Computed values

PBEsol gives Cd2Zn3O5 (cadmium zinc oxide) (R3m) (remark: without LO-TO splitting) a highest optical phonon frequency at Γ of 565 1/cm. PET-OMAD-S (machine-learned potential) predicts that HfSH2 (R3m) (at the lattice parameters of HfSeH2) (remark: without LO-TO splitting) has a highest optical phonon frequency at Γ of 1375 1/cm. PBEsol predicts that CdPbS2 (cadmium lead sulfide) (P4/mmm) (remark: without LO-TO splitting) has a highest optical phonon frequency at Γ of 192 1/cm. HSE12s predicts that HfPt5 (Cmmm) (remark: without LO-TO splitting) has a highest optical phonon frequency at Γ of 178 1/cm. r²SCAN predicts that CuPb2As3 (copper lead arsenide) (Cc) (remark: without LO-TO splitting) has a highest optical phonon frequency at Γ of 233 1/cm. MACE-MPA-0 (machine-learned potential) gives CsKNaSb (cesium potassium sodium antimonide) (P-3m1) (remark: without LO-TO splitting) a highest optical phonon frequency at Γ of 139 1/cm. r²SCAN gives CsRbTe (cesium rubidium telluride) (P42/mmc) (remark: without LO-TO splitting) a highest optical phonon frequency at Γ of 85 1/cm. MACE-MPA-0 (machine-learned potential) predicts that the Hf-Nb-Rh-Zn compound Hf2NbRh6Zn3 (Immm) (uniaxial strain ε = -2.25% along [010]) (remark: without LO-TO splitting) has a highest optical phonon frequency at Γ of 206 1/cm. PET-OMat-S (machine-learned potential) gives the La-Sc-In compound LaSc2In3 (P4/mmm) (remark: without LO-TO splitting) a highest optical phonon frequency at Γ of 183 1/cm. BEEF-vdW predicts that In3GaSb4 (indium gallium antimonide) (P-43m) (remark: without LO-TO splitting) has a highest optical phonon frequency at Γ of 177 1/cm. LDA gives MnS2 (manganese disulfide) (R-3m) (remark: doubtful; without LO-TO splitting) a highest optical phonon frequency at Γ of 357 1/cm. As measured, MnS2 (pyrite, Pa-3) has a highest zone-centre phonon of 480 cm⁻¹ (powder, Raman scattering in diamond anvil cell). SevenNet-l3i5+D3(BJ) (machine-learned potential) predicts that Sr2Mg3O5 (Immm) (+0.8% uniaxial strain along [001]) (remark: without LO-TO splitting) has a highest optical phonon frequency at Γ of 568 1/cm.